DFT results

- 1T-HfS2 [P-3m1], -2% uniaxial strain along [1-100]: r2SCAN+D3(BJ)-ATM lowest ω_opt(Γ) (< 0 if imaginary) 155.4 cm^-1, orientationally averaged electronic relative permittivity ε_r,∞ 7.561, polarization-averaged long-wavelength refractive index 2.750; vs measured: unstrained HfS2 (P-3m1): electronic permittivity 6.2 (in the basal plane, infrared reflectivity), refractive index 2.49
- In6Se7 [P21/m, #11]: HSE06@PBE (remark: doubtful: the step to a band edge, which was taken from another method's bands, may not hold here) calculated band gap 0.55 eV; vs measured: band gap 0.52 eV (thermal activation of intrinsic conductivity)
- In3AlP2As2 [Pmm2, #25], Pm order: DFT-PBEsol calculated band gap 0.55 eV
- V4CN3 [Pm-3m, #221], at 7.5 GPa: DFT-PBEsol electronic density of states near the Fermi level (within about 0.2 eV) 0.691 states/eV per atom, G_Hill 211.1 GPa, Young's modulus (Voigt–Reuss–Hill average) 532.9 GPa, elastic stiffness c11 783.3 GPa, elastic stiffness c12 168.9 GPa, elastic stiffness c44 163.6 GPa
- Rb4Au7Sn2 [R-3m, #166], +0.75% uniaxial strain along [0001]: PET-OMat-S (machine-learned potential) energy relative to the unstrained structure 0.253 meV atom⁻¹, σ (uniaxial, tension positive) 0.337 GPa
- zinc-blende ZnS [F-43m]: MS2 atomic volume 19.6 Å³ per atom; vs measured: volume 20.51 Å³/atom (diffraction)
- YGaN2 [R-3m, #166], on the lattice of YInN2: DFT-PBE calculated smallest valence-to-conduction band gap at the same k-point 0.812 eV
- PbZrO3 [Amm2, #38]: DFT-PBEsol lattice constant a 4.115 angstrom, length of lattice vector b 5.861 angstrom, c 5.997 angstrom, density 7.955 g/cm3, average nearest-neighbour interatomic distance 2.093 angstrom, distance from zirconium to the closest atom in its first coordination shell 2.013 angstrom; vs measured: a = 4.134, b = 5.89, c = 5.897 Å (diffraction, on the paper's own axes); PbZrO3 (Pbam): density 8.3 g/cm³
- In3GaPSb3 [Pmm2, #25]: PET-MAD-S 1.6 (machine-learned potential) formation energy from the elements -0.22 eV per atom
- Ga4P3As [I-42m, #121]: GFN1-xTB (tight binding) elastic stiffness c44 45.45 GPa, Poisson's ratio (Hill) 0.270, calculated Vickers hardness (empirical relation) 5.417 GPa, polycrystalline longitudinal sound velocity 5.292 km s⁻¹, polycrystalline shear wave velocity 2.971 km s⁻¹, Debye temperature Θ_D from the average sound velocity 347.1 K
- Pd4B3 [C2/c, #15]: DFT-PBEsol atomic volume 11.0 Å³ per atom
- Ga3P2As [P3m1, #156], -1.6% biaxial strain in the (0001) plane: PBE+D3 hole effective mass m_h* harmonically averaged over directions 0.189 m0
- LaSc5GaN7 [Cm, #8]: DFT-PBEsol formation energy from the elements -1.61 eV per atom
- HfTi4C2N3 [R3m, #160], +1% biaxial strain in the (0001) plane, other dimensions held: DFT-PBEsol electronic density of states near the Fermi level (within about 0.2 eV) 0.290 states/eV per atom, energy relative to the unstrained structure 4.028 meV atom⁻¹, mean in-plane stress σ_∥ (positive = tensile) 6.518 GPa
- Fe2CoNiB4 [Pm, #6]: PW91 electronic density of states near the Fermi level (within about 0.2 eV) 0.525 states/eV per atom
- alpha-GeTe [R3m, #160]: PET-OMAD-S (machine-learned potential) bulk modulus 40 GPa; vs measured: bulk modulus 49.9 GPa